Li4VO4F (space group #9)
functional: hybrid DFT (HSE06)
calculated lowest direct bandgap: 5.81 eV

Ga4GeSb2Se (space group I-42m)
functional: hybrid DFT (HSE06)
calculated lowest direct bandgap: 0.66 eV
calculated electronic band gap Eg with SOC included: 0.46 eV

N-diniobium pentoxide
functional: hybrid DFT (HSE06)
calculated lowest direct bandgap: 3.61 eV
calculated density: 4.51 g/cm^3
E_compound − E_competing phases: -76 meV/atom
measured: Nb2O5 (orthorhombic T-phase, Pbam): band gap 3.42 eV (powder, UV-vis spectroscopy); Nb2O5 (phase not stated): density 4.47 g/cm³

BeZnSi2As4 (space group #82)
functional: r²SCANh
calculated lowest direct bandgap: 1.88 eV
calculated electronic band gap Eg with SOC included: 1.77 eV
calculated density: 4.45 g/cm^3
E_compound − E_competing phases: 11 meV/atom

Hf3ZrO8 (space group P2)
functional: hybrid DFT (HSE06)
calculated lowest direct bandgap: 6.25 eV
calculated electronic band gap Eg with SOC included: 6.22 eV

BaIn2O4 (space group #62)
functional: hybrid DFT (HSE06)
calculated lowest direct bandgap: 3.55 eV
measured: BaIn2O4 (monoclinic, P21/c): band gap 2.8 eV (powder, diffuse reflectance)

Ba2ScSbO6 (space group Fm-3m)
functional: r²SCAN+U
calculated lowest direct bandgap: 4.24 eV
measured: band gap 4.2 eV (powder, diffuse reflectance)

MgGa2SnN4 (space group I-42m)
functional: hybrid DFT (HSE06)
calculated lowest direct bandgap: 2.29 eV

Cu2ZnSiTe2Se2 (space group #1)
functional: hybrid DFT (HSE06)
calculated lowest direct bandgap: 1.65 eV
calculated electronic band gap Eg with SOC included: 1.53 eV

cubic lead(II) zirconate (space group #221)
functional: PBE0
calculated lowest direct bandgap: 4.15 eV
calculated density: 8.06 g/cm^3
E_compound − E_competing phases: 98 meV/atom
measured: density 7.9826 g/cm³ (cubic perovskite, 520 K, X-ray density from lattice constant)

InAl3P4 (space group P-43m)
functional: hybrid DFT (HSE06)
calculated lowest direct bandgap: 2.40 eV
calculated density: 3.06 g/cm^3
E_compound − E_competing phases: 13 meV/atom

Cu5V2O10 (space group P21/c)
functional: r²SCANh
calculated lowest direct bandgap: 2.43 eV
calculated density: 4.87 g/cm^3
E_compound − E_competing phases: 5 meV/atom
measured: density 5 g/cm³ (stoiberite, synthetic, specific gravity)

Li3Al2CrO6 (space group #12)
functional: r²SCAN+U
calculated lowest direct bandgap: 4.21 eV

K6MgTe4 (space group #186)
functional: hybrid DFT (HSE06)
calculated lowest direct bandgap: 2.73 eV

Na2Sn3O7 (space group Pnma)
functional: hybrid DFT (HSE06)
calculated lowest direct bandgap: 3.70 eV
calculated electronic band gap Eg with SOC included: 3.71 eV
calculated density: 5.57 g/cm^3
E_compound − E_competing phases: 36 meV/atom

Ge4Se3S (space group #31)
functional: hybrid DFT (HSE06)
calculated lowest direct bandgap: 1.08 eV
calculated density: 5.09 g/cm^3
E_compound − E_competing phases: 102 meV/atom

potassium metaarsenate (KAsO3) (space group #19)
functional: DFT (r2SCAN)
calculated lowest direct bandgap: 4.24 eV

M'-lutetium orthotantalate (space group #13)
functional: hybrid DFT (HSE06)
calculated lowest direct bandgap: 6.11 eV
calculated electronic band gap Eg with SOC included: 5.75 eV

Bi2Fe4O9 (space group #55)
functional: hybrid DFT (HSE06)
calculated lowest direct bandgap: 3.60 eV
calculated electronic band gap Eg with SOC included: 3.56 eV
measured: band gap 2.1 eV (approximate value); Bi2Fe4O9 (Pbam): smallest direct gap 2.8 eV (film, optical)

tetragonal yttrium digermanate
functional: hybrid DFT (HSE06)
calculated lowest direct bandgap: 5.83 eV
calculated electronic band gap Eg with SOC included: 5.82 eV

Cu2In2Se3S (space group C2)
functional: hybrid DFT (HSE06)
calculated lowest direct bandgap: 0.95 eV
calculated density: 5.41 g/cm^3
E_compound − E_competing phases: 3 meV/atom
measured: CuInS0.5Se1.5 (alloy, I-42d): band gap 1.0 eV (film, spray pyrolysis)

CeTeO5 (space group #15)
functional: hybrid DFT (HSE06)
calculated lowest direct bandgap: 3.28 eV
calculated density: 5.92 g/cm^3
E_compound − E_competing phases: -51 meV/atom

MgSnP2 (space group I-42d)
functional: hybrid DFT (HSE06)
calculated lowest direct bandgap: 2.14 eV

CsErZnTe3 (space group #63)
functional: HSEsol
remark: 4f levels left out
calculated lowest direct bandgap: 2.03 eV
calculated electronic band gap Eg with SOC included: 1.76 eV
measured: band gap 2.12 eV (orthorhombic, approximate)